Simulation summary

compound & space group & system & method & remark & result & lab value \\
\hline
orthorhombic ordered SrBiO2Br0.5Cl0.5 & #38 & ε_biax = -0.75% in the (001) plane & PBE & doubtful & electron band mass 0.63 m_e & - \\
tetragonal SrTi2SnO6 & #123 & - & PBEsol & - & lowest zone-centre optic mode frequency (negative when imaginary) -159.2 1/cm & - \\
trigonal CaCdAlSi2 & #156 & - & PBE & - & mass density 3.455 g cm⁻³; mean nearest-neighbor separation 2.686 Å; lattice parameter along the a axis 4.259 Å; lattice constant c 7.211 Å; average Ca-site bond length (6 nearest neighbors) 3.073 Å & - \\
rhombohedral ordered Zr0.5Ti0.5O2 & #166 & - & rigid-ion Morse (force field) & - & mean atomic volume 10.5 Å3/atom & - \\
rhombohedral Li8HfO6 & #148 & ε_biax = +1.6% in the (0001) plane & PBEsol & - & lattice parameter along the a axis 5.530 Å; lattice constant c 15.21 Å; mass density 4.082 g cm⁻³; mean nearest-neighbor separation 1.945 Å; minimum distance from O to its nearest neighbors 1.900 Å; longest O–X distance (X = first-shell neighbor) 2.430 Å & - \\
rutile WO2 & P42/mnm & -1.2% biaxial strain in the (001) plane & LDA & - & E_strain 7.277 meV per atom; mean in-plane stress σ∥ (positive = tensile) -9.054 GPa & - \\
SnSSe & - & sheet & LDA & doubtful & CBM depth below vacuum 5.36 eV & - \\
W3VSi8 & C2/m & - & PW91 & doubtful: it includes the strain energy of another functional's geometry & formation energy per atom -0.31 eV per atom & - \\
CrFeBr6 & - & 2D sheet, +1.6% in-plane biaxial strain & revPBE & not the ground state & VBM depth below vacuum 6.32 eV & - \\
trigonal ordered AlSe0.625S0.375 & #156 & - & PBE+D3(BJ) & - & compression modulus 32 GPa & - \\
Ca3BN3 & P4/mmm & - & PBEsol & - & lattice parameter along the a axis 3.525 Å; lattice constant c 8.072 Å; mass density 2.865 g cm⁻³; mean nearest-neighbor separation 1.895 Å; minimum distance from N to its nearest neighbors 1.353 Å; longest N–X distance (X = first-shell neighbor) 2.493 Å & a = 3.549, c = 8.214 Å (diffraction) \\
monoclinic Sn3Pb5Se7Te & #6 & - & LDA & - & mean atomic volume 27.2 Å3/atom & - \\
trigonal Hg3SSeTe & #156 & - & TPSS & - & mean atomic volume 31.4 Å3/atom & - \\
hexagonal zirconium mononitride & #194 & -0.5% uniaxial strain parallel to [0001] & rev-vdW-DF2 & - & mean atomic volume 12.1 Å3/atom & unstrained ZrN (Fm-3m): volume = 11.99 Å³/atom (diffraction) \\
monoclinic TaNbTe5 & #6 & at a pressure of 8 GPa & PBE & - & mass density 7.319 g cm⁻³; mean nearest-neighbor separation 2.672 Å; minimum distance from Ta to its nearest neighbors 2.581 Å; longest Ta–X distance (X = first-shell neighbor) 2.832 Å; volumetric strain -18.26 % & - \\
orthorhombic CoPtNi & #44 & - & PBE & - & lattice parameter along the a axis 2.653 Å; lattice parameter b 3.631 Å; lattice constant c 7.874 Å; mass density 13.69 g cm⁻³; mean nearest-neighbor separation 2.568 Å; minimum distance from Pt to its nearest neighbors 2.578 Å & - \\
monoclinic indium(II) telluride & #12 & - & rSCAN & - & electron band mass 0.10 m_e & InTe (tetragonal, I4/mcm): electron mass = 0.09 m_e \\
BaSrHf2O6 & P4/mmm & +1% biaxial strain in the (001) plane & PBEsol & - & electron band mass 0.49 m_e & - \\
tetragonal ordered PbZr0.5Hf0.5O3 & #123 & - & SevenNet-0 (machine-learned potential) & - & lowest zone-centre optic mode frequency (negative when imaginary) -168.0 1/cm & - \\
trigonal ordered ZnSe0.25Te0.75 & #156 & - & RPBE & - & harmonic mean of the directional hole effective masses 0.213 m_e & - \\
rhombohedral ordered Ga0.5Al0.5P & #160 & - & GFN1-xTB (tight binding) & - & compression modulus 59 GPa & - \\
zinc aluminate spinel & - & +2.4% biaxial strain in (001), no Poisson relaxation & PBEsol+U & - & harmonic mean of the directional hole effective masses 1.444 m_e & - \\
orthorhombic WTiO4 & #44 & - & PBEsol & - & longest W–X distance (X = first-shell neighbor) 1.999 Å & - \\
tetragonal Ti2CoCu & #123 & - & PBEsol & doubtful: it includes the strain energy of another functional's geometry & formation energy per atom -0.22 eV per atom & - \\
La2CoCuSb4 & P-4m2 & - & MACE-MPA-0 (machine-learned potential) & - & mean atomic volume 25.0 Å3/atom & - \\
SnPtS4 & Imma & - & PBEsol & - & harmonic mean of the directional hole effective masses 0.638 m_e & - \\
orthorhombic ordered Hf0.5Zr0.5O2 & #65 & - & RPBE & - & ΔE relative to P21 23.05 meV per atom & - \\
trigonal TaWN2 & #156 & - & PBE & - & mass density 15.49 g cm⁻³; mean nearest-neighbor separation 2.210 Å; lattice parameter along the a axis 2.882 Å; lattice constant c 23.41 Å; average Ta-site bond length (6 nearest neighbors) 2.232 Å & - \\
trigonal In2AlSb3 & #156 & -2% uniaxial strain parallel to [11-20] & PBE0 & doubtful: the step to a band edge, which was taken from another method's bands, may not hold here & computed minimum direct band gap 1.677 eV & - \\
hexagonal ordered W0.5Mo0.5Se2 & #187 & +1.5% biaxial strain in (0001), no Poisson relaxation & PBE+D3(BJ) & - & E_strain 6.009 meV per atom; mean in-plane stress σ∥ (positive = tensile) 3.268 GPa & - \\
orthorhombic Fe5Ni3 & #65 & - & LAK & - & magnetic moment per atom 2.07 μB per atom & Fe0.625Ni0.375 (alloy): saturation moment per atom = 1.914 μB (2 K, mean moment, mainly fcc) \\
α-germanium(II) sulfide & - & ε_biax = +1.2% in the (100) plane & rev-vdW-DF2 & - & harmonic mean of the directional hole effective masses 0.495 m_e; E_strain 1.611 meV per atom; mean in-plane stress σ∥ (positive = tensile) 1.137 GPa & unstrained GeS (orthorhombic layered, Pnma): hole mass = 2.44 m_e (along c, 77 K, ARPES) \\